When ordered Sc2Mg0.5Zn0.5S4 [F-43m] is calculated with GGA-PBEsol, the volume is 20.6 Å3/atom. When a thin (11-20)-oriented layer of TaC (tantalum carbide) (~8 Å thick, outermost Ta replaced by W) is calculated with GGA-PBEsol, the DOS near EF (about ±0.2 eV) is 0.599 states/eV per atom. We ran GGA-PBEsol on CaPbMo2O8 [I-4] and found that its elastic modulus C13 is 52.18 GPa, its elastic modulus C33 is 106.4 GPa, its elastic modulus C44 is 27.79 GPa and its Poisson's ratio (Voigt–Reuss–Hill average) is 0.324. When the neutral oxygen self-interstitial in beta′-molybdenum(VI) oxide (supercell of 32 atoms) is calculated with HSE06@PBE, the calculated widest DOS gap near the Fermi level EF is 2.856 eV and the calculated HOMO-LUMO gap is 2.856 eV. As measured, undoped MoO3 (orthorhombic alpha-MoO3, Pnma) has a band gap of 3.2 eV. When NbO2 (niobium dioxide) [C2/m] is calculated with GGA-PBEsol, the formation energy is -2.64 eV atom⁻¹. Experiment gives NbO2 (I41/a) a formation enthalpy of -795 kJ/mol (298 K). When phosphorus incorporated on the silicon sublattice (site 2 of 5) in SiC (silicon carbide) [P3m1] (1 out of 20) is calculated with r2SCAN meta-GGA, the calculated widest DOS gap near the Fermi level EF is 2.054 eV and the calculated HOMO-LUMO gap is 0.000 eV. Experimentally, undoped SiC (4H, P63mc) has a band gap of 3.1 eV (298 K). When InGaAl2Sb4 [P222] is calculated with r2SCAN meta-GGA, the DOS near EF (about ±0.4 eV) is 0.346 states/eV per atom. We ran PBE+D3(BJ) on the (1 0 0) Ga2AlAsSb2 surface [I-4m2] (10.7 Å thick film) and found that its vacuum work function is 4.28 eV. We ran AM05 on the (0 1 0) ordered Ga0.75Al0.25As surface [Cm] (8.2 Å thick film) and found that its ionization potential is 4.96 eV. When a neutral carbon-site vacancy in TaNbC [P3m1] (supercell of 27 atoms) is calculated with GGA-PBEsol, the average nearest-neighbor outward relaxation at the defect site is 0.045 angstrom and the greatest distance moved by any host atom is 0.048 angstrom. We ran GGA-PBE on the (11-20) CaGa2Sb2 surface [R-3m] (4.4 Å thick film) and found that its ionization potential is 4.28 eV. We ran GGA-PBE on a 2D form of Cu4SO3 (remark: doubtful: it includes the strain energy of another functional's geometry) and found that its ΔE_mix vs. isostructural 2D CuO and 2D CuS is 61.59 meV per atom. We ran GGA-PBE on the (0 0 1) surface plane of Ta (tantalum) [Im-3m] (6.6 Å thick film) and found that its DOS near EF (about ±0.2 eV) is 1.204 states/eV per atom. We ran GGA-PBE on a 2D form of Mo3Nb2VS12 and found that its formation energy is -0.93 eV atom⁻¹. When Sb substituting for S (next to 2 In and 1 Sn) in In4SnS8 [R3m] (1 in 16) is calculated with r2SCAN meta-GGA (remark: doubtful: the moment doesn't fit the electron count, so bands are partly filled on this k-mesh), the net spin magnetization integrated over the cell is 0.704 μB and the highest spin moment of any atom is 0.178 μB. We ran DFT-LDA on a neutral molybdenum-site vacancy (site 2 of 3) in Mo3ReS8 [Pmm2] (24-atom supercell, referenced to the pure elements) (remark: doubtful: it includes the strain energy of another functional's geometry) and found that its ΔEf is 4.93 eV. We ran rigid-ion Morse (force field) on ordered Mg0.25Zn0.75O [Pm-3m] and found that its K0 is 184 GPa. We ran GGA-PBEsol on silver incorporated on the iridium sublattice in C15 YIr2 [Fd-3m] (1 out of 16) and found that its ΔE_sub is 1.05 eV. We ran r2SCANh on the (11-20) surface plane of ZnGeN2 (zinc germanium nitride) [R3m] (8.1 Å thick film) and found that its calculated lowest direct band-gap energy E_dir is 1.180 eV. In experiments on bulk ZnGeN2 (Pna21), the band gap is 3.2 eV (powder, diffuse reflectance at room temperature). We ran GGA-PBE on the (0 1 0) NbVP2 surface [Imm2] (9.9 Å thick film) and found that its vacuum work function is 4.66 eV. When a neutral scandium-site vacancy in ScTaS6 [Pm] (32-atom supercell, referenced to the pure elements) is calculated with PET-OMat-S+D3(BJ) (machine-learned potential), the ΔEf is 6.49 eV. We ran r2SCAN meta-GGA on the (11-20) HfGa surface [P-6m2] (6.2 Å thick film) and found that its vacuum work function is 3.23 eV. We ran SevenNet-0 (machine-learned potential) on YGa3O6 [R3] and found that its K0 is 162 GPa. We ran GGA-PBEsol on a neutral selenium-on-molybdenum antisite (next to 3 S and 3 Te) in ordered MoSSe0.5Te0.5 [P3m1] (24-atom supercell, referenced to the pure elements) (remark: doubtful: it includes the strain energy of another functional's geometry) and found that its ΔEf is 4.10 eV. We ran GGA-PBEsol on the (0 0 1) cristobalite-type germania surface [P41212] (7.2 Å thick film) and found that its E_vac − E_CBM is 5.86 eV. When the (1 1 0) L10 NiZn surface (3.8 Å thick film) is calculated with DFT-LDA, the vacuum work function is 4.15 eV. When Sn substituting for Sb (site 1 of 3) in In2AsSb [P3m1] (1 in 9) is calculated with PET-OMat-S (machine-learned potential), the ΔE_sub is 0.70 eV. We ran PBE+D3(BJ) on ordered Hf0.5Ti0.5NCl [Pmm2] and found that its formation energy is -1.76 eV atom⁻¹. When ordered Sb2Se1.25S0.25Te1.5 [P1] is calculated with PBE+D3(BJ), the volume is 28.9 Å3/atom. We ran r2SCAN meta-GGA on the (11-20) HfMoCN surface [P3m1] (8.9 Å thick film) and found that its vacuum work function is 4.06 eV. When rhombohedral molybdenum disulphide is calculated with r2SCAN+D3(BJ) (remark: doubtful), the me* is 0.66 m0. As measured, MoS2 (P63/mmc) has an electron mass of 0.85 m_e (approximate, electron-doped surface layer, density of order 1e13 cm-2, ARPES). We ran GGA-PBEsol on selenium incorporated on the phosphorus sublattice (next to 3 B and 1 Ga) in GaBP2 [P3m1] (+0.5% (0001) epitaxial strain, dopant fraction 1/18) and found that its calculated HOMO-LUMO gap is 0.000 eV.